[GW (G0W0@LDA)] cubic strontium chloride, pressurized to 0.5 GPa: theoretical minimum direct band gap = 8.133 eV; vs expt.: SrCl2 (Fm-3m) at ambient pressure: band gap 7.5 eV
[GW (G0W0@PBE)] 2H-tin disulfide (space group P-3m1, trigonal), (0001) plane strained biaxially by -0.5%: theoretical minimum direct band gap = 2.574 eV; vs expt.: unstrained SnS2 (CdI2 type, P-3m1): smallest direct gap 2.88 eV (single crystal, forbidden direct transitions, optical absorption)
[HSE06@PBE] half-Heusler lithium zinc arsenide, pressurized to 4 GPa: theoretical minimum direct band gap = 1.885 eV; vs expt.: LiZnAs (F-43m) at ambient pressure: band gap 1.51 eV
[GLLB-SC] delafossite silver indium oxide (space group R-3m, rhombohedral), (0001) plane strained biaxially by +2.4%: theoretical minimum direct band gap = 2.084 eV; vs expt.: unstrained AgInO2 (3-layer polytype, R-3m): smallest direct gap 3.0 eV (powder, diffuse reflectance)
[HSE06@PBE] MgZn3Te4 (space group I-42m): theoretical minimum direct band gap = 2.326 eV; vs expt.: MgZn3Te4 (alloy, F-43m): band gap 2.4 eV (UV-vis-NIR transmittance)
[HSE06] KCaF3 (space group Pm-3m): theoretical minimum direct band gap = 8.553 eV; vs expt.: KCaF3 (Pnma): band gap 10.86 eV
[PBE+D3(BJ)] gallium phosphide (GaP), (001)-plane biaxial strain: +2.4%, cell clamped out of plane: theoretical minimum direct band gap = 1.302 eV; vs expt.: unstrained GaP (F-43m): smallest direct gap 2.88 eV
[GW (G0W0@PBE)] antifluorite lithium telluride, +2.4% uniaxial deformation along [111], cell otherwise fixed: theoretical minimum direct band gap = 4.463 eV
[GFN1-xTB (tight binding)] cubic boron phosphide, (111) plane strained biaxially by -4.5%: theoretical minimum direct band gap = 2.139 eV; vs expt.: BP (F-43m): smallest direct gap 4.25 eV (film, photo- and electroreflectance)
[LDA] fluorite-type barium chloride: theoretical minimum direct band gap = 5.786 eV
[B3LYP] wurtzite boron arsenide: theoretical minimum direct band gap = 3.552 eV; vs expt.: BAs (F-43m): smallest direct gap 4.12 eV (298 K, ellipsometry)
[r²SCAN] hexagonal YSeH (space group P-6m2, hexagonal), ε_[11-20] = +2.4%, uniaxial: theoretical minimum direct band gap = 2.183 eV
[HSE06@PBE] B3N2P (space group I-4m2), +2% biaxial strain in the (100) plane: theoretical minimum direct band gap = 2.386 eV
[r²SCAN] aluminum arsenide (AlAs): theoretical minimum direct band gap = 2.637 eV; vs expt.: smallest direct gap 2.95 eV (cubic)
[PBE] wurtzite beryllium oxide: theoretical minimum direct band gap = 7.282 eV; vs expt.: band gap 10.6 eV
[GLLB-SC] antifluorite sodium sulfide, (110) plane strained biaxially by -1.5%: theoretical minimum direct band gap = 5.712 eV
[HSE06@PBE] anti-CdCl2-type cesium oxide, pressurized to 4.5 GPa: theoretical minimum direct band gap = 3.968 eV; vs expt.: Cs2O (R-3m) at ambient pressure: smallest direct gap 2.2 eV (powder, 4.2 K, optical absorption)
[HSE06@PBE] BeS (space group F-43m), on the lattice of BeSe: theoretical minimum direct band gap = 5.652 eV
[r²SCAN] rhombohedral calcium cyanamide (CaCN2) (space group R-3m, rhombohedral): theoretical minimum direct band gap = 4.837 eV
[HSE06@PBE] gallium arsenide (GaAs), +2.4% uniaxial deformation along [110], cell otherwise fixed: theoretical minimum direct band gap = 0.953 eV; vs expt.: unstrained GaAs (sphalerite, F-43m): band gap 1.42 eV (298 K)
[GW (G0W0@PBE)] antifluorite Li2S (space group Fm-3m), at 10 GPa: theoretical minimum direct band gap = 6.798 eV
[PBE] rhombohedral MgZnO2 (space group R3m, rhombohedral), (0001) plane strained biaxially by +1.5%: theoretical minimum direct band gap = 1.694 eV; vs expt.: MgZnO2 (alloy, P63mc): band gap 4.5 eV (film)
[PBEsol0] rhombohedral ScGaPAs (space group R3m, rhombohedral), at the lattice parameters of InGaPAs: theoretical minimum direct band gap = 2.504 eV
[rSCAN] Li2CN2 (space group I4/mmm), at 6 GPa: theoretical minimum direct band gap = 4.174 eV